Computed values

TlYbF3 [Pm-3m, No. 221]
functional: DSH
remark: 4f levels left out
computed minimum vertical band gap: 7.278 eV
median energy of optical excitations: 11.68 eV

KNaSe [P4/nmm, No. 129]
functional: DFT (PBEsol)
arithmetic mean of the Voigt and Reuss shear moduli: 12.31 GPa
VRH Young's modulus: 31.16 GPa
elastic stiffness c11: 41.81 GPa
elastic stiffness c12: 6.37 GPa
elastic stiffness c13: 16.48 GPa

LaMnGe [P4/nmm], -1% uniaxial strain along [001]
functional: r²SCAN+SOC
magnetization M: 1.1 μ_B/atom

Mn2B3 [P6_3/mmc, No. 194]
functional: DFT (PBEsol)
average volume per atom: 8 Å³/atom

ordered SnS1.5Se0.5 [P-1, No. 2], biaxial ε∥ = -3.6%, (001) plane
functional: r²SCAN+D3(BJ)
computed energy band gap: 0.7 eV

Zr3Ni3Ge2Si [P-62m]
functional: DFT (r2SCAN)
heat of formation: -0.8 eV per atom

TlLiHgTe2 [I-4m2]
functional: DFT-LDA
remark: without LO-TO splitting
maximum zone-center phonon frequency (no LO-TO splitting): 269 1/cm

LiMgIr4Sn4 [Pmm2, No. 25], biaxial ε∥ = -1.5%, (001) plane
functional: DFT (r2SCAN)
electronic DOS in a window of about ±0.2 eV centered on the Fermi energy: 0.369 states/eV per atom
mean in-plane normal stress in the tension-positive convention: -2.619 GPa

MoRuCoAl [Pmmm, No. 47], at the lattice parameters of TaRuCoAl
functional: hybrid DFT (HSE06)
computed energy band gap: 0.0 eV

Mg3SiS2F6 [P-3m1, No. 164]
functional: rev-vdW-DF2
average volume per atom: 13 Å³/atom

Au5Zn4Ge [P4/mmm], at 16 GPa
functional: hybrid DFT (HSE06)
electronic DOS in a window of about ±0.2 eV centered on the Fermi energy: 0.184 states/eV per atom

alpha-MoO3
functional: DFT (PBEsol)
computed energy band gap: 1.8 eV
measured: band gap = 3.03 eV (orthorhombic, powder, UV-vis diffuse reflectance)

CO2 [P4_2/mnm, No. 136], 2 GPa
functional: PBEsol+D3(BJ)
electron effective mass: 0.88 m_0

Cu3In [Pmmn, No. 59]
functional: DFT (r2SCAN)
heat of formation: 0.0 eV per atom

ordered SrMgSi0.5Ge0.5 [P4mm, No. 99]
functional: DFT (r2SCAN)
electronic DOS in a window of about ±0.4 eV centered on the Fermi energy: 0.081 states/eV per atom

Pb3Sn3S4Se2 [P3m1, No. 156]
functional: hybrid DFT (HSE06)
remark: doubtful: the cells may differ in a second way, such as a distortion that only some of them made, so their differences needn't come from the stated change
computed energy band gap: 0.4 eV